compound  space group  system  method  remark  result  experimental value
PbO  Pmn21  -  rev-vdW-DF2  -  lowest optical phonon at the zone centre (negative if imaginary) 51.32 cm⁻¹  -
CrTaO4  I41md  ISPIN = 1  PBE0  doubtful: it includes the strain energy of another functional's geometry  energy relative to the ferromagnetic start 3398 meV per Cr atom  -
ZrPtS4  -  two-dimensional (2D) nanosheet, uniaxially strained by -0.8% along a shortest lattice vector  GFN1-xTB (tight binding)  -  energy relative to the unstrained cell 0.392 meV/atom; uniaxial stress, positive in tension -0.422 N/m  -
Ga4Al2P3As3  P3m1  -  RPBE  -  hole mass (harmonic mean over directions) 0.222 m_e  -
MgGeO2  Pmn21  -  DFT-PBEsol  -  energy of formation -1.75 eV/atom  -
CoFeNi6  Fm-3m  -  PET-OMat-S (machine-learned potential)  -  energy of formation -0.03 eV/atom  -
ordered ZrS1.5Se0.5  P3m1  -  GFN1-xTB (tight binding)  doubtful: it relaxed to a cell whose proportions differ from the given one's by over 8%  elastic constant C33 71.05 GPa; elastic constant C44 7.30 GPa; Poisson's ratio (Hill average) 0.348  -
HfZrNbGeO8  I-4  -  DFT-PBEsol  doubtful  density of states within about 0.4 eV of the Fermi level 0.310 states/eV per atom  -
RbFeCl4  P4/mmm  -  DFT-PBEsol  -  volume 28.4 Å³/atom  RbFeCl4 (Pnma): volume = 31.08 Å³/atom (293 K, diffraction)
ordered Zr0.5Ti0.5N  P4/mmm  -  DFT (LDA)  -  energy of formation -2.33 eV/atom  -
TaWCr2P4  Amm2  -  rev-vdW-DF2  -  theoretical band gap 0.00 eV  -
W3MoO12  P4/mmm  +2.4% biaxial strain in the (110) plane  SevenNet-0 (machine-learned potential)  -  volume 14.8 Å³/atom  -